DFT results

## ordered CuSe0.5Te0.5 (space group #25), neutral selenium vacancy, supercell size: 32 atoms
PBE+D3(BJ) results
density of states within about 0.4 eV of the Fermi level: 0.448 states/eV per atom

## In2GaAl2P5 (space group R3m)
DFT-PBEsol results
volume: 22.3 Å³ per atom

## ordered Sn0.75Ge0.25O (space group #4), 2D sheet, 2 layers thick
rev-vdW-DF2 results
remark: doubtful
ionization energy: 4.81 eV

## AlVC2 (space group #186)
DFT-PBEsol results
formation energy: 0.19 eV per atom

## In2GaAl2As5 (space group R3m), (11-20) surface, 8.3 Å film
PBEsol+D3(BJ) results
ionization energy: 5.07 eV

## orthorhombic FeB4, (010) slab, slab thickness = 7.9 Å
PET-OMat-S (machine-learned potential) results
surface energy: 3.80 J/m²

## InGaSSe, 2D sheet
DFT-PBEsol results
lattice constant a: 3.790 Å
mean distance to the nearest neighbour: 2.490 Å
height between the outermost atoms: 4.984 Å
mean distance from Se to its 3 nearest neighbours: 2.476 Å

## CaPdAuSi2 (space group F222)
PET-MAD-S 1.6 (machine-learned potential) results
energy of mixing from CaPd2Si2 and CaAu2Si2 in the I4/mmm structure: -8.711 meV/atom

## Be4ReGa (space group #216), neutral hydrogen interstitial, 24-atom cell, μi = μi(pure element)
DFT-PBE results
remark: doubtful: it includes the strain energy of another functional's geometry
formation energy: 0.58 eV

## Al3InN4 (space group P-43m), neutral Al-on-In antisite, 32-atom cell
DFT (r2SCAN) results
calculated widest gap near the Fermi level: 3.148 eV
calculated gap between filled and empty levels: 3.148 eV

## GeSi5 (space group Imm2), (100) surface, 3.9 Å film, hydrogen-capped
DFT-PBEsol results
ionization energy: 5.00 eV

## In2PO5 (space group #2)
r2SCAN+rVV10 results
remark: doubtful: it includes the strain energy of another functional's geometry
formation energy: -2.19 eV per atom

## TaNbO5 (space group #6), nitrogen at the oxygen position (next to 2 Ta), 1 of 20 replaced
SevenNet-l3i5 (machine-learned potential) results
substitution energy: 5.14 eV

## beta-Nb2N, (10-10) slab, slab thickness = 4.6 Å
revPBE results
density of states within about 0.2 eV of the Fermi level: 0.702 states/eV per atom

## NbMoW2S3Se5 (space group #6)
r2SCAN+rVV10 results
density of states within about 0.4 eV of the Fermi level: 0.229 states/eV per atom

## Nb8C3N3 (space group #21)
DFT-PBEsol results
density of states within about 0.4 eV of the Fermi level: 0.446 states/eV per atom

## Pb3SnTe3S (space group P4/mmm)
MACE-MPA-0 (machine-learned potential) results
bulk modulus: 39 GPa

## GeSiN2O (space group #1), neutral nitrogen vacancy (next to 2 Ge and 1 Si), 30-atom cell, μi = μi(pure element)
DFT (r2SCAN) results
remark: doubtful
formation energy: 4.02 eV

## Ni2HfTiO6 (space group #146), antimony at the nickel position (site 2 of 2), 1 of 8 replaced
revPBE results
calculated widest gap near the Fermi level: 0.963 eV
calculated gap between filled and empty levels: 0.000 eV

## AgCu3Ni2Sn2 (space group Pm), neutral Sn-on-Ni antisite (site 2 of 2), 32-atom cell
DFT-PBEsol results
mean outward shift of the defect site's first shell of neighbours: 0.100 Å
largest shift of a host atom: 0.293 Å

## Fe3Co5 (space group Pmm2)
DFT-PBE results
density of states within about 0.4 eV of the Fermi level: 0.902 states/eV per atom
spin polarisation near the Fermi level: -64.62 %
largest spin moment on one atom: 2.721 μB

## Al6AsP2Sb3 (space group #8), tin at the arsenic position, 1 of 4 replaced
PBE+D3(BJ) results
remark: doubtful: it includes the strain energy of another functional's geometry
substitution energy: 1.44 eV

## CuSnO2 (space group #99)
PBE+D3(BJ) results
remark: doubtful
density of states within about 0.4 eV of the Fermi level: 0.424 states/eV per atom

## CoFe (space group #65), (010) slab, slab thickness = 8.1 Å
EAM (force field) results
surface energy: 1.78 J/m²

## SnGeSeTe (space group #160)
DFT (r2SCAN) results
remark: doubtful: the gap is so narrow that the bands may be inverted
electron effective mass: 0.30 electron masses

## Ba2YNbO6, (110) film, about 9 Å thick
hybrid DFT (HSE06) results
ionization energy: 6.25 eV

## FeCoNi (space group #107)
DFT-PBE results
formation energy: -0.01 eV per atom

## TiTa2NbC4 (space group #160), neutral tantalum vacancy (site 2 of 2), 32-atom cell, μi = μi(pure element)
DFT-PBE results
remark: doubtful: it includes the strain energy of another functional's geometry
formation energy: 4.57 eV

## half-Heusler YPtSb
hybrid DFT (HSE06) results
calculated smallest direct gap: 0.785 eV
experimental value: band gap = 0.16 eV (high-temperature resistivity)

## ordered KI0.75Cl0.25 (space group #221), neutral potassium vacancy (next to 2 Cl and 4 I), 32-atom cell, μi = μi(pure element)
RPBE results
remark: doubtful: it includes the strain energy of another functional's geometry
formation energy: 4.56 eV

## BiNbO4 (space group #141)
DFT-PBEsol results
density: 6.515 g/cm³
mean distance to the nearest neighbour: 1.932 Å
lattice constant a: 7.436 Å
lattice constant c: 6.747 Å
mean distance from Nb to its 4 nearest neighbours: 1.846 Å
experimental value: BiNbO4 (phase not stated): density = 7.297 g/cm³ (from XRD lattice parameters)

## TiSi, film with its surfaces parallel to the (010) planes, film thickness ~7 Å
DFT-PBE results
calculated band gap: 0.00 eV